| formula | space group | case | functional | theoretical band gap [eV] | observed |
|---|---|---|---|---|---|
| Ni$_2$AuSi | P4/mmm | at the lattice parameters of Ni$_2$AuGa | HSE | 0.00 | - |
| Zn$_2$Ga$_3$ScO$_8$ | R$\bar{3}$m | at the lattice parameters of Zn$_2$Ga$_3$AlO$_8$ | B1WC | 4.57 | - |
| Hf$_3$S$_2$Se$_3$Te | P3m1 | (0001) plane strained biaxially by -2.4%, remaining dimensions unchanged | optB88-vdW | 0.00 | - |
| V$_2$Al | Cmcm | at 9 GPa | HSE | 0.00 | - |
| hexagonal Al$_4$SiC$_4$ | - | +1.5% strain applied along the [11$\bar{2}$0] axis | LC-ωPBE | 6.59 | unstrained Al4SiC4 (hexagonal, P63mc): band gap = 2.4 eV (single crystal, UV-Vis-NIR transmittance) |
| SrPb$_5$Se$_6$ | C2/m | - | optPBE-vdW | 1.06 | - |
| Zn$_2$MoO$_5$ | C2 | at 6 GPa | r²SCAN | 1.97 | - |
| CoNi2Cu | P4/mmm | - | HSE | 0.00 | - |
| Pb$_2$Mg$_2$S$_3$Se | R$\bar{3}$m | at the lattice parameters of Pb$_2$Cd$_2$S$_3$Se | GGA-PBEsol | 0.58 | - |
| MgAgP | P4/nmm | - | HLE17 | 0.00 | - |
| KAgO$_2$ | C2/c | - | evGW0@r2SCAN | 3.98 | - |
| AlBN$_2$ | P$\bar{4}$m2 | -0.75% equibiaxial strain in (110) | TM | 2.98 | - |
| VW | Amm2 | - | HSE | 0.00 | - |
| RhIn$_2$ | Fm$\bar{3}$m | - | M06-SX | 0.00 | - |
| HfSnPtS$_6$ | P3m1 | - | HSE06+D3(BJ) | 1.23 | - |
| Ta$_3$Sn | Pm$\bar{3}$n | -3.6% equibiaxial strain in (001) | HSE | 0.00 | unstrained Ta3Sn (A15, Pm-3n): band gap = 0 eV (a metal, no gap) |